Computed values

Crystal, Symmetry, System, Method, Remark, Mean atomic volume [Å³ per atom], measured
Hf3N2O3, Cmcm, -, PBEsol, doubtful, 13.7, -
lonsdaleite (C), P63/mmc, -3% biaxial strain in the (10-10) plane, non-SCC DFTB (tight binding), -, 5.4, unstrained C (P63/mmc): volume = 5.56 Å³/atom (diffraction)
MnSnO3, R3c, at 2.5 GPa, PBEsol, -, 11.6, MnSnO3 (R-3) at ambient pressure: volume = 12.02 Å³/atom (diffraction)
cuprite (Cu2O), -, -, PBE+D3, -, 12.9, volume = 12.96 Å³/atom (diffraction)
La1 O6 Y3, #146, -, PBEsol, -, 14.9, -
Ga6 In2 S3 Se5, #156, -, PBE+D3(BJ), -, 24.5, -
Zr3Ge3N8, R3, -, vdW-DF-C09, doubtful: it relaxed to a cell whose proportions differ from the given one's by over 8%, 12.5, -
Ni1 Pt1 W2, #47, -, PBE, -, 14.6, -